Compound & Space group & Theory & Formation enthalpy [eV per atom] & measured \\
\hline
TmAu2 & I4/mmm & B3LYP & -0.99 & - \\
rock-salt PbSe & - & HSE06, corrected for spin-orbit coupling & -0.50 & formation enthalpy = -102.9 kJ/mol (298 K) \\
CsCl-type CsI & - & PET-MAD (a learned potential that was trained on r2SCAN), at its own relaxed structure and not DFT's & -1.79 & formation enthalpy = -337 kJ/mol, or -1.746 eV/atom (298 K) \\
NaCrSi2O6 & C2/c & LAK & -2.81 & - \\
hexagonal InGaO3 & P63/mmc & MS2 & -1.75 & - \\
neodymium orthoferrite (NdFeO3) & - & r²SCAN & -2.75 & formation enthalpy = -1360 kJ/mol, or -2.819 eV/atom (compiled experimental thermochemistry) \\
Pb2Nb2O3(SeO3)4 & C2/c & r2SCAN, corrected for spin-orbit coupling & -1.55 & - \\
HfAg & #129 & OFR2 & -0.13 & - \\
SmAlO3 & Pnma & GGA-PBEsol & -3.38 & formation enthalpy = -1790 kJ/mol (perovskite, 298 K) \\
α-Na2IrO3 & - & vdW-DF3-opt2 & -1.35 & - \\
211 MAX phase Nb2AlC & - & GGA-PBE & -0.54 & - \\
Ta4AlC3 MAX phase & - & rev-vdW-DF2 & -0.64 & - \\